Simulation summary

Within revPBE+D3, monoclinic CrP$_{4}$ (chromium tetraphosphide) (No. 15) is found to have a formation energy of -0.42 eV/atom.
Within BEEF-vdW, pyrite-type platinum diantimonide (No. 205) is found to have a formation energy of -0.41 eV/atom. In experiments on it, the formation enthalpy is -161 kJ/mol (at 298 K, by direct synthesis calorimetry).